First-principles data

Measurements on HgWO4 (C2/c) find a highest zone-centre phonon of 924 cm⁻¹ (powder, Raman scattering at ambient pressure).
Task: estimate the DFT-HSE06 result for mercury tungstate (I41/a) (remark: without LO-TO splitting).
Answer: highest zone-center phonon frequency 929 cm⁻¹

When YNbO4 (M fergusonite (monoclinic), C2/c) is measured, the highest zone-centre phonon is 815 cm⁻¹ (powder, Raman-active modes only, Raman spectroscopy).
Task: estimate the DFT-PBEsol result for yttrium niobate (I41/amd) (remark: without LO-TO splitting).
Answer: highest zone-center phonon frequency 898 cm⁻¹

Task: estimate the DFT-PBEsol result for ordered Ba5Mg0.5Cd0.5 (I4/mmm).
Answer: formation energy -0.05 eV per atom

Task: estimate the DFT-r2SCAN result for CuPdScGe2 (I-4m2).
Answer: computed band gap 0.00 eV

Q: What does DFT-PBEsol give for SnSrSeTe (Pmm2)?
A: The volume is 32.0 Å³ per atom.

Q: What does DFT-r2SCAN give for W2BiCuO8 (P1) (-0.5% equibiaxial strain in (001)) (remark: without LO-TO splitting)?
A: The highest zone-center phonon frequency is 892 cm⁻¹.

Task: estimate the DFT-PBEsol result for BaAs (P-6m2) (in the unit cell of BaSb) (remark: doubtful: the gap is so narrow that the bands may be crossed or inverted).
Answer: computed smallest direct gap 0.586 eV

Q: What does rVV10 give for Mo3HfS6Te2 (P3m1)?
A: The density of states within about 0.4 eV of the Fermi level is 0.214 states/eV per atom.

Task: estimate the DFT-PBEsol result for Si2Ge3C (Imm2) (+1.5% shear strain between [010] and [100]) (remark: without LO-TO splitting).
Answer: highest zone-center phonon frequency 644 cm⁻¹

Task: estimate the optPBE-vdW result for PdAlO2 (P63/mmc) (remark: without LO-TO splitting).
Answer: highest zone-center phonon frequency 753 cm⁻¹

Task: estimate the BLYP result for TlIrNbLi (F-43m).
Answer: lowest optical phonon at the zone centre (negative if imaginary) 129.2 cm⁻¹

Task: estimate the DFT-r2SCAN result for CsKPbF6 (P3m1) (-3% biaxial strain in the (0001) plane).
Answer: energy relative to the unstrained cell 5.079 meV/atom and mean in-plane stress, positive in tension -1.540 GPa